{"compound": "ZnSe", "space_group": "P4/nmm", "system": "+3% biaxial strain in the (001) plane", "method": "r2SCAN+D3(BJ)", "remark": "without LO-TO splitting", "highest phonon wavenumber at q = 0 (without LO–TO splitting) [cm-1]": 230, "measured": "unstrained ZnSe (zinc blende, F-43m): highest zone-centre phonon 205 cm⁻¹ (powder, 300 K, Raman scattering)"}
{"compound": "Se2S", "space_group": "C2, no. 5", "system": "-3% (001) biaxial strain, out-of-plane dimension fixed", "method": "HSE06@PBE", "calculated E_g (direct) [eV]": 1.489}
{"compound": "Mg7Ta", "space_group": "Fm-3m", "method": "r2SCAN+rVV10", "calculated band-gap energy [eV]": 0.00}
{"compound": "Pt3PdGeSi3", "space_group": "Pm, no. 6", "system": "ε_biax = +0.8% in the (001) plane", "method": "PBE", "longest Si bond length in the first coordination shell [Å]": 2.974, "out-of-plane strain normal to (001) [%]": -0.799}
{"compound": "NaAuF4", "space_group": "I4/mcm", "system": "+1% biaxial strain in the (110) plane", "method": "PBEsol", "remark": "doubtful", "harmonic mean of the directional hole effective masses [mₑ]": 2.230}
{"compound": "FePtCo6", "space_group": "P4/mmm, no. 123", "method": "MACE-MPA-0 (machine-learned potential)", "remark": "without LO-TO splitting", "highest phonon wavenumber at q = 0 (without LO–TO splitting) [cm-1]": 212}
{"compound": "Ba4HfSnO8", "space_group": "C2/m, no. 12", "method": "LDA", "electron effective mass [mₑ]": 0.49}
{"compound": "ZrSi3C2Ge2", "space_group": "Cm, no. 8", "method": "PBEsol", "density of states N(E) averaged over approximately E_F ± 0.2 eV [states/eV per atom]": 0.134}
{"compound": "LaYNb2O8", "space_group": "C2, no. 5", "system": "[100]–[010] shear strain: +6.75%", "method": "PBE", "strain energy per atom [meV/atom]": 5.706, "shear stress component [GPa]": 1.989}
{"compound": "GeSi2O6", "space_group": "C222, no. 21", "system": "ε_biax = -1% in the (001) plane", "method": "PBE", "calculated band-gap energy [eV]": 4.90}
{"compound": "Ga2B2N3As", "space_group": "Pmm2, no. 25", "method": "vdW-DF-C09", "calculated band-gap energy [eV]": 0.00}
{"compound": "InBN2", "space_group": "Cm, no. 8", "method": "HSE06@PBE", "calculated band-gap energy [eV]": 1.86}
{"compound": "Li2GeWSe6", "space_group": "R3", "method": "PET-MAD-S 1.6 (machine-learned potential)", "formation energy per atom [eV atom⁻¹]": -0.54}
{"compound": "KNbSe2", "space_group": "P63/mmc, no. 194", "system": "-3% (0001) biaxial strain, out-of-plane dimension fixed", "method": "PW91", "calculated band-gap energy [eV]": 0.81}
{"compound": "Y4Sb2Se3", "space_group": "P-43m, no. 215", "method": "r²SCAN", "remark": "doubtful: the gap is so narrow that the bands may be inverted", "electron effective mass [mₑ]": 0.14}
{"compound": "Ga7P4Sb3", "space_group": "Cm, no. 8", "system": "ε_biax = +1.5% in the (001) plane", "method": "PET-MAD-S 1.6 (machine-learned potential)", "average volume per atom [Å³/atom]": 24.1}
{"compound": "wurtzite BeTe", "system": "ε_biax = -2.25% in the (0001) plane", "method": "r²SCAN", "calculated band-gap energy [eV]": 2.20, "measured": "unstrained BeTe (F-43m): band gap 2.8 eV"}
{"compound": "BN", "space_group": "P-6m2, no. 187", "method": "LDA", "calculated band-gap energy [eV]": 4.20, "measured": "optical gap 6.04 eV (deep-UV cryogenic micro-photoluminescence of the exciton)"}
{"compound": "LiHTaNbO6", "space_group": "R3", "method": "PBEsol", "average volume per atom [Å³/atom]": 9.5}
{"compound": "Pt3Ni4Ge3Si", "space_group": "P3m1, no. 156", "method": "r²SCAN", "length of lattice vector a [Å]": 3.894, "c-axis lattice parameter [Å]": 11.92, "density [g cm⁻³]": 11.30, "avg. NN distance r_NN [Å]": 2.405, "minimum first-shell coordination distance d_min of Ni [Å]": 2.280, "longest Ni bond length in the first coordination shell [Å]": 2.866}
{"compound": "L12 AlPt3", "system": "in the FePt3 lattice", "method": "r²SCAN", "remark": "without LO-TO splitting", "highest phonon wavenumber at q = 0 (without LO–TO splitting) [cm-1]": 213}
{"compound": "Pb3Sn3STe5", "space_group": "Pmmm, no. 47", "system": "+1.5% [001] uniaxial strain", "method": "PBE", "average volume per atom [Å³/atom]": 33.1}
{"compound": "W3SnS8", "space_group": "Imm2, no. 44", "method": "r2SCAN+D3(BJ)-ATM", "density of states N(E) averaged over approximately E_F ± 0.4 eV [states/eV per atom]": 0.165}
{"compound": "CsPbBr2I", "space_group": "Imma, no. 74", "system": "C2/m configuration", "method": "PBEsol", "formation energy per atom [eV atom⁻¹]": -1.33}